First-principles data

With r2SCAN+U+rVV10, we obtain for Fe₃Rb₅Cl₁₂ in Fmm2, no. 42 a volume per atom of 29.0 Å³/atom.
In the lab, PbBa (Cmcm) shows a formation enthalpy of -150 kJ/mol. Calculations on PbBa in P4/mmm, no. 123 with DFT (PBE) yield an E_form of -0.53 eV/atom.
Calculations on Y₂CaS₄ in Imma, no. 74 with DFT (r2SCAN) yield a net magnetic moment μ of 0.00 μB/atom.
Calculations on Al₄Pt₄Y in R3̄m, no. 166 with DFT (r2SCAN) yield a volumetric mass density of 10.24 g cm⁻³, an atomization energy per atom of 5.67 eV/atom and a density of states at the Fermi level of 0.507 per eV per atom.
Experiment gives ZrBaO3 (Pm-3m) a volume of 14.73 Å³/atom (diffraction). Calculations on cubic ZrBaO₃ in Pm3̄m, no. 221 with DFT (r2SCAN) yield a volume per atom of 14.9 Å³/atom.
With DFT (r2SCAN), we obtain for FeCdO₃ in R3̄, no. 148 a bulk modulus B of 162 GPa.
Calculations on LaRu2As2 in I4/mmm with BEEF-vdW yield an E_form of -0.73 eV/atom.
Calculations on Ga₂Zn₃Ti in P4/nmm, no. 129 with DFT (r2SCAN) yield a net magnetic moment μ of 0.00 μB/atom.
Calculations on TiCsF₄ in P4/mmm, no. 123 with hybrid DFT (HSE06) yield a maximum atomic magnetic moment μ_max of 0.70 μB, a saturation magnetization of 0.00 T and an energy change from FM to the most stable non-FM ordering of -20 meV per magnetic atom.
Calculations on CaRh2Si2 in I4/mmm with DFT (PBE) yield an E_form of -0.98 eV/atom.
Calculations on Au₃TeBr in R3m, no. 160 with r2SCAN+rVV10 yield a volumetric mass density of 9.77 g cm⁻³, a decomposition energy (negative if stable) of 247 meV atom⁻¹ and an atomization energy per atom of 2.98 eV/atom.
As measured, NaBO2 (R-3c) has a formation enthalpy of -977 kJ/mol (298 K). With DFT (r2SCAN), we obtain for NaBO₂ in P2₁/c, no. 14 an E_form of -2.40 eV/atom.
With an independent-particle absorption spectrum (r2SCAN+rVV10, shifted to HSE06's gap), we obtain for CuSrSF in P4/nmm, no. 129 (gap: HSE06, wavelength: 589, thickness: 500) an Abbe number Vd of 15.4.
Calculations on V₃MnO₆ in P1, no. 1 with r2SCAN+U yield a volumetric mass density of 4.88 g cm⁻³ and a decomposition energy (negative if stable) of 33 meV atom⁻¹.
Calculations on NbSeI₃ in C2/c, no. 15 with r2SCAN+D4 yield a calculated band-gap energy of 0.90 eV.
With DFT (r2SCAN), we obtain for Fe₃MgY₂ in R3̄m, no. 166 a volume per atom of 18.7 Å³/atom.
With AFQMC on cohesion (against r2SCAN), we obtain for Li2CaGeO4 in I-42m a cohesive energy correction ΔE_coh from AFQMC of 0.00 eV/atom.
With DFT (r2SCAN), we obtain for KMnFeTe3 in Cmcm an E_form of -0.58 eV/atom.
When InAs (F-43m) is measured, the band gap is 0.36 eV (zinc blende). With hybrid DFT (HSE06), we obtain for zinc-blende InAs in F4̄3m, no. 216 a calculated min. direct gap of 0.35 eV.
With DFT (r2SCAN), we obtain for Sn₂NiCa₂ in Pmmn, no. 59 a calculated band-gap energy of 0.00 eV.
With DFT (r2SCAN), we obtain for double perovskite La2CoFeO6 in P21/c a net magnetic moment μ of 0.49 μB/atom.
Calculations on GaFeMnO₄ in Imma, no. 74 with r2SCAN+U yield an E_form of -1.95 eV/atom.
With hybrid DFT (HSE06), we obtain for Li₄GeO₄ in P4̄3m, no. 215 a calculated band-gap energy of 6.11 eV.
With DFT (r2SCAN), we obtain for CeRuTe in F-43m a volumetric mass density of 8.64 g cm⁻³, a decomposition energy (negative if stable) of 338 meV atom⁻¹ and an atomization energy per atom of 4.99 eV/atom.
Calculations on MoN₂ in P6₃/mmc, no. 194 with DFT (r2SCAN) yield a volume per atom of 9.4 Å³/atom.
Calculations on Rb3PS4 in Pnma with HSEsol yield a net magnetic moment μ of 0.00 μB/atom.
Calculations on TiLuO₃ perovskite with r2SCAN fit to orders yield a magnon bandwidth W from a fit to the energies of magnetic configurations of 202 meV, a Curie-Weiss temperature from energy mapping of 202 K and a spin-wave stiffness D from energy mapping of 247 meV Å².
With DFT (PBE), we obtain for Nb₃CrN₄ in Pm3̄m, no. 221 a net magnetic moment μ of 0.28 μB/atom.
Calculations on NaCeO2 in I41/amd with DFT (r2SCAN) yield a net magnetic moment μ of 0.00 μB/atom.
Calculations on HfThBa₂O₆ in Fm3̄m, no. 225 with DFT (r2SCAN) yield a net magnetic moment μ of 0.00 μB/atom.
Calculations on CuBe3 in R3m with DFT (PBE) yield an E_form of -0.11 eV/atom.
With r2SCAN+rVV10, we obtain for PdRb₂Sb₂ in Cmcm, no. 63 an E_form of -0.57 eV/atom.